Simulation summary

yttrium magnesium cadmium germanide Y$_{4}$MgCdGe$_{4}$ (P4/mbm, #127) by DFT-r2SCAN => net magnetization 0.00 μB per atom
Cu$_{2}$Ge$_{3}$O$_{8}$(1 1 1) surface (C2/m, #12) by r²SCAN+U => surface energy γ 0.84 J m-2
hexagonal GaP by HSE06 with spin-orbit coupling where it matters, at 300 K => HSE06 density-of-states hole mass m$_{dh}$ 0.58 m_0
tantalum niobium selenide TaNbSe (P4/nmm, #129) by vdW-DF-cx => atomic volume 18.3 Å³ per atom
cubic GeTe (Fm-3m) by DFT-HSE06 => theoretical bandgap energy 0.48 eV; vs observed: GeTe (distorted rock salt, R3m): band gap = 0.6 eV
Zn$_{3}$TeSe$_{2}$ (P3m1, #156) by DFT-HSE06 => theoretical E$_{g}$^dir 1.56 eV, theoretical band gap including spin-orbit coupling 1.26 eV
BiCd$_{2}$SbO$_{6}$ (P2$_{1}$, #4) by DFT-HSE06 => theoretical E$_{g}$^dir 2.98 eV, theoretical band gap including spin-orbit coupling 2.84 eV
CsUSbO$_{6}$ (Imma, #74) by DFT-HSE06 => theoretical bandgap energy 3.30 eV